Computed values

Crystal	Symmetry	System	Theory	Remark	Energy of formation [eV/atom]	experiment
NaAgP4Bi2Se12	P1	-	PET-OMat-S (machine-learned potential)	-	-0.26	-
Ta3Cu	Pm-3m	-	PET-OMAD-S (machine-learned potential)	-	0.13	-
MoTeSe	C2/m	isolated sheet, 1 layer thick	r²SCAN+D3(BJ)	-	-0.43	-
BiSbSeTe2	P2/m	-	r2SCAN meta-GGA	doubtful: it includes the strain energy of another functional's geometry	-0.26	-
CsGaS2-mC16	-	-	DFT-LDA	-	-1.18	-
TaNbP2O10	P4mm	-	DFT (PBE)	-	-2.54	-
cubic NiP2	Pa-3	-	DFT (PBEsol)	-	-0.50	NiP2 (C2/c): formation enthalpy = -129.3 kJ/mol (298 K, relative to white phosphorus)
Pb5Se3Te2	C2/m	-	MACE-MPA-0 (machine-learned potential)	-	-0.51	-
Ta3Nb3AsP5	Cm	-	LAK	doubtful: it includes the strain energy of another functional's geometry	-0.92	-
Si3Ge5	P-43m	-	MACE-MPA-0 (machine-learned potential)	-	0.02	-
TiTaSi4	P2/c	-	PET-MAD-S 1.6 (machine-learned potential)	-	-0.51	-
Sn2SSe3	P2_1/m	isolated sheet, 1 layer thick	rev-vdW-DF2	-	-0.30	-
Ti2AlN MAX phase	-	-	DFT-LDA	doubtful: it includes the strain energy of another functional's geometry	-1.45	-
α-quartz silica	P3_221	-	BLYP	doubtful: it includes the strain energy of another functional's geometry	-2.84	formation enthalpy = -910.94 kJ/mol (alpha quartz)
MoW5CoIr	Pmm2	-	PET-OMat-S (machine-learned potential)	-	0.06	-
TiReSi	P-62m	-	PET-OMat-S (machine-learned potential)	-	-0.72	-
ScSbSe2Te	R3m	-	MACE-MPA-0+D3(BJ) (machine-learned potential)	-	-0.94	-
CsCl-type TiRu	-	-	PET-OMat-S (machine-learned potential)	-	-0.75	formation enthalpy = -154 kJ/mol (by calorimetry)
In2GaAl2Sb5	Cm	-	DFT-LDA	doubtful: it includes the strain energy of another functional's geometry	-0.11	-
Pt3PdBiSb7	R3	-	DFT (PBE)	-	-0.40	-
MnSb4	C2/m	-	PET-OMat-S (machine-learned potential)	-	0.06	-
B4N2AsP	P1	-	rVV10	doubtful: it includes the strain energy of another functional's geometry	-0.20	-
NiWO4 (nickel tungstate)	P2/c	-	DFT (PBEsol)	-	-1.73	formation enthalpy = -1130 kJ/mol, or -1.95 eV/atom (298 K, Kubaschewski's thermochemical tables)
Ba2Sn5Ge	Amm2	-	DFT (PBE)	doubtful: it includes the strain energy of another functional's geometry	-0.42	-